Simulation summary

BaBiFMg (space group P4/nmm) was studied in HSE06, where its calculated least direct gap equals 1.50 eV, its density equals 5.99 g/cm³ and its energy above competing phases equals -19 meV/atom. As measured, it has a band gap of 0.9 eV (LaOAgS-type (1111) tetragonal, powder, diffuse reflectance).

TlCuS (space group P4/nmm) (element: Cu) was studied in a learned potential, harmonic, on a structure that the potential relaxed and DFT didn't, where its lowest optical phonon at Γ (negative if imaginary) by a learned potential equals 36 cm⁻¹, its highest phonon at Γ without the LO shift by a learned potential equals 270 cm⁻¹, its lowest phonon among the waves that double the cell (negative if imaginary) by a learned potential equals 20 cm⁻¹, its most imaginary phonon (negative, or 0 if there is none) by a learned potential equals 0 cm⁻¹, its top of the phonon spectrum by a learned potential equals 271 cm⁻¹ and its mean phonon frequency by a learned potential equals 116 cm⁻¹.